{"formula": "β-brass (CuZn)", "xc": "DFT-LDA", "density of states within about 0.2 eV of the Fermi energy [states/eV per atom]": 0.238, "⟨vF⟩ [10⁵ m/s]": 12.95}
{"formula": "ZrPdP₂", "sg": "No. 129", "case": "fixed NiZrP₂ cell", "xc": "r2SCAN meta-GGA", "density of states within about 0.2 eV of the Fermi energy [states/eV per atom]": 0.457}
{"formula": "Ti₂Hf₂Si₃Ge", "sg": "No. 6", "xc": "LAK", "density of states within about 0.2 eV of the Fermi energy [states/eV per atom]": 0.290}
{"formula": "tetrataenite (NiFe)", "measured": "NiFe (alloy, Fm-3m): ordered moment = 2.6 μB (for Fe, neutron diffuse scattering)", "xc": "GGA-PBE", "density of states within about 0.2 eV of the Fermi energy [states/eV per atom]": 0.612, "⟨vF⟩ [10⁵ m/s]": 4.598, "electron spin polarization in an energy window around EF [%]": -33.38, "largest single-site spin moment (m_max) [Bohr magnetons]": 2.601}
{"formula": "AlTaHfC", "sg": "No. 164", "case": "fixed TiTaAlC cell", "xc": "r2SCAN meta-GGA", "density of states within about 0.2 eV of the Fermi energy [states/eV per atom]": 0.294}
{"formula": "MnSnH3", "sg": "Cmcm", "xc": "WC", "density of states within about 0.2 eV of the Fermi energy [states/eV per atom]": 0.249}
{"formula": "AuZr₃", "sg": "No. 223", "case": "fixed Ta₃Au cell", "xc": "GGA-PBE", "density of states within about 0.2 eV of the Fermi energy [states/eV per atom]": 0.928}
{"formula": "FeAgOS", "sg": "No. 160", "xc": "r2SCAN meta-GGA", "density of states within about 0.2 eV of the Fermi energy [states/eV per atom]": 0.692, "⟨vF⟩ [10⁵ m/s]": 2.582, "electron spin polarization in an energy window around EF [%]": -12.59, "largest single-site spin moment (m_max) [Bohr magnetons]": 3.409}